DFT results

orthorhombic RbBiZrS<sub>4</sub> in Pnma; r²SCAN+rVV10; net moment 0.00 μB/atom
rhombohedral calcium manganate in R-3; r²SCAN+rVV10; net moment 0.00 μB/atom
trigonal LiCrF<sub>4</sub> in P3; r2SCAN (remark: the magnetic order is undecided); largest atomic moment 2.37 μB; magnetisation 0.19 T; lead of parallel spins over the best other order -13 meV per magnetic atom
rhombohedral sodium hexafluorophosphate in R-3; PBE; shear modulus 7.8 GPa; Young's modulus 18 GPa
tetragonal CuGaGeS<sub>4</sub> in I-4; r2SCAN; bulk modulus 51 GPa
orthorhombic Ca<sub>2</sub>YH<sub>7</sub> in Imm2; r2SCAN; net moment 0.00 μB/atom
ZnCoW2O8 in P2; r²SCAN+U; density 7.74 g/cm³; energy above competing phases 59 meV/atom
rock-salt cadmium(II) oxide; r2SCAN; calculated least direct gap 1.45 eV; vs experiment: smallest direct gap 2.28 eV
MnFeF8 in Imm2; r²SCAN+U; net moment 0.00 μB/atom
tetragonal Rb<sub>2</sub>AgAsSe<sub>4</sub> in I-42m; HSE06; calculated least direct gap 1.72 eV
orthorhombic MgMn<sub>2</sub>B<sub>2</sub> in Cmmm; PBEsol; volume 9.7 Å³/atom
monoclinic rubidium hexafluorocobaltate(III) in C2/m, treated as non-magnetic; r²SCAN+U; energy of formation -2.71 eV/atom
spinel ZnSc<sub>2</sub>Se<sub>4</sub>; GW (G0W0@r²SCAN); calculated band gap 1.54 eV; vs experiment: band gap 1.33 eV (powder, band-to-band photoluminescence peak)
Heusler ScPt<sub>2</sub>In; PBE; energy of formation -0.91 eV/atom
In5S8 in F-43m; r2SCAN; energy of formation -0.64 eV/atom
monoclinic CsAu<sub>5</sub>Si<sub>2</sub>P<sub>8</sub> in Pm; r2SCAN; net moment 0.00 μB/atom